Simulation summary

PBE gives lutetium indium gallium oxide (LuIn$_{2}$GaO$_{6}$) (space group R3) a c$_{44}$ of 61.38 GPa, a Poisson's ratio ν$_{H}$ in the Hill approximation of 0.322, a polycrystalline longitudinal sound velocity of 5.710 km s⁻¹, a transverse elastic wave velocity in the polycrystal of 2.927 km s⁻¹ and an elastic-constant Debye temperature T$_{D}$ of 419.7 K. PET-OMat-S (machine-learned potential) predicts that La2FeAlO6 (space group P4/mmm) has a cell volume per atom of 11.3 Å³ per atom. optB88-vdW gives molybdenum tin sulfide (MoSn$_{2}$S$_{6}$) (space group C2/m) (under uniaxial strain of -1% in the [100] direction) a net spin moment of 0.08 μ_B/atom. MACE-MPA-0 (machine-learned potential) predicts that Fe3Co2Ni (space group P-3m1) has a c$_{44}$ of 68.06 GPa, a Poisson's ratio ν$_{H}$ in the Hill approximation of 0.321, a polycrystalline longitudinal sound velocity of 6.015 km s⁻¹, a transverse elastic wave velocity in the polycrystal of 3.091 km s⁻¹ and an elastic-constant Debye temperature T$_{D}$ of 454.1 K. PBEsol gives hafnium titanium nitride (HfTiN$_{2}$) (space group C2) (+1.2% (001) biaxial strain) a cell volume per atom of 10.6 Å³ per atom. optB88-vdW gives lead tin oxide (PbSnO$_{2}$) (space group P4mm) a c$_{11}$ of 67.66 GPa, a c$_{12}$ of 72.00 GPa, a c$_{13}$ of 13.76 GPa, a c$_{33}$ of 21.50 GPa and a c$_{44}$ of 16.78 GPa. HSE06@PBE predicts that Ruddlesden-Popper Sr2ZrO4 (space group I4/mmm) (+1% uniaxial strain along [110]) has a calculated lowest direct bandgap of 5.288 eV. PBEsol gives cubic Mg$_{2}$Ge a unit-cell parameter a of 6.359 angstrom, a calculated density of 3.131 g/cm3 and an average nearest-neighbor distance of 2.754 angstrom. In experiments on it, a = 6.36 Å (CaF2 type, X-ray powder diffraction) and the density is 3.086 g/cm³. PBE gives monoclinic CuF$_{2}$ (remark: not the ground state) a cell volume per atom of 12.0 Å³ per atom. Measurements on CuF2 (P21/c) find a volume of 11.57 Å³/atom (diffraction). r2SCAN predicts that PtPd$_{3}$Ge$_{2}$Si$_{2}$ (space group Pm) (shear strain of +3.38% between the [100] and [010] directions) has a density of states N(E) averaged over approximately E$_{F}$ ± 0.2 eV of 0.238 states/eV per atom. PBE0 gives cadmium manganese selenide (CdMnSe$_{2}$) (space group Cm) (under uniaxial strain of +2.25% in the [001] direction) a net spin moment of 0.00 μ_B/atom. r2SCAN gives barium scandium tantalum oxide (Ba$_{2}$ScTaO$_{6}$) (space group P4/mmm) (-1.2% (001) biaxial strain) an elastic strain energy of 4.830 meV/atom and a ⟨σ$_{∥}$⟩ (tension positive) of -4.708 GPa. LDA predicts that CuGaBr4 (space group C2/m) (+1% uniaxial strain along [010]) has an elastic strain energy of 0.421 meV/atom and a uniaxial normal stress (compression negative) of 0.587 GPa. r2SCAN predicts that LaAlS3 (space group I-4m2) (remark: doubtful) has a directionally averaged hole effective mass (harmonic mean) of 1.361 mₑ. PBE+U predicts that rubidium copper iron fluoride (Rb$_{2}$CuFeF$_{6}$) (space group I4/mmm) has a highest spin magnetic moment among all atomic sites of 4.340 Bohr magnetons. LDA predicts that zinc chromium oxide (ZnCr$_{2}$O$_{4}$) (space group I4$_{1}$/amd) (+1.5% (001) biaxial strain) has a directionally averaged hole effective mass (harmonic mean) of 2.283 mₑ and a highest spin magnetic moment among all atomic sites of 2.562 Bohr magnetons. PBE gives cubic perovskite KTaO$_{3}$ a one-third of the trace of the high-frequency dielectric tensor of 5.499, an orientationally averaged refractive index in the long-wavelength limit of 2.345 and an extraordinary minus ordinary refractive index of 0.000. In the lab, it shows an electronic permittivity of 4.592 and a refractive index of 2.2256 (single crystal, at 633 nm, refractive index at 1539 nm). PBE gives SiAs$_{2}$O$_{7}$ (space group P6$_{3}$/m) a directionally averaged hole effective mass (harmonic mean) of 2.816 mₑ. SevenNet-l3i5 (machine-learned potential) gives silver aluminum vanadium oxide (Ag$_{4}$AlVO$_{6}$) (space group F222) (remark: without LO-TO splitting) a highest Γ-point phonon frequency of 608 1/cm. PET-OMat-S (machine-learned potential) predicts that Cu$_{8}$S$_{5}$Se$_{3}$ (space group P3m1) has a heat of formation of -0.16 eV atom⁻¹. SevenNet-0 (machine-learned potential) predicts that calcium bismuth tantalum oxide (Ca$_{2}$BiTaO$_{6}$) (space group Pmm2) has a heat of formation of -2.45 eV atom⁻¹. PBE+SOC predicts that a sheet of SrBi2Se4 has a calculated band gap E$_{g}$ of 0.82 eV. PBE+D3(BJ) predicts that NaHZr$_{2}$O$_{5}$ (space group Cm) has a heat of formation of -2.66 eV atom⁻¹. PBEsol gives hexagonal diamond (C) a calculated density of 3.554 g/cm3, an average nearest-neighbor distance of 1.533 angstrom, a unit-cell parameter a of 2.497 angstrom, a unit-cell edge length c of 4.158 angstrom and an avg. NN distance at the C site (4 neighbors) of 1.539 angstrom. Experimentally, it has a = 2.518, c = 4.183 Å (polycrystal, XRD Rietveld refinement). Experimentally, C (pyrolytic carbon) has a density of 2.21 g/cm³. LDA predicts that GeSi7 (space group Amm2) (-0.5% uniaxial strain along [001]) has a calculated band gap E$_{g}$ of 0.39 eV. PBE+D3(BJ) gives ZnSiN$_{2}$ (space group R3m) a directionally averaged hole effective mass (harmonic mean) of 0.647 mₑ. PBEsol gives potassium lanthanum tin oxide (KLaSn$_{2}$O$_{6}$) (space group P4/mmm) (-1.6% (100) biaxial strain) a cell volume per atom of 13.1 Å³ per atom. PET-OMAD-S+D3(BJ) (machine-learned potential) predicts that Sn2Pt2S7Se (space group P3m1) (remark: doubtful: it relaxed to a cell whose proportions differ from the given one's by over 8%) has a c$_{44}$ of 29.46 GPa and a Poisson's ratio ν$_{H}$ in the Hill approximation of 0.285. MACE-MPA-0 (machine-learned potential) predicts that spinel MgRh$_{2}$O$_{4}$ has a cell volume per atom of 11.6 Å³ per atom. Measurements on MgRh2O4 (Fd-3m) find a volume of 11.08 Å³/atom (diffraction). PBEsol predicts that the Co-Pd compound Co$_{5}$Pd (space group R32) has a net spin moment of 1.45 μ_B/atom. SevenNet-0 (machine-learned potential) gives lutetium zirconium sulfide (Lu$_{3}$ZrS$_{4}$) (space group Pm$\bar{3}$m) a cell volume per atom of 19.0 Å³ per atom. r²SCAN+D3(BJ) predicts that the tungsten niobium rhenium sulfide WNb2ReS8 (space group No. 25) ((001)-plane biaxial strain: -1%) has a density of states N(E) averaged over approximately E$_{F}$ ± 0.4 eV of 0.250 states/eV per atom, an elastic strain energy of 1.959 meV/atom and a ⟨σ$_{∥}$⟩ (tension positive) of -1.530 GPa.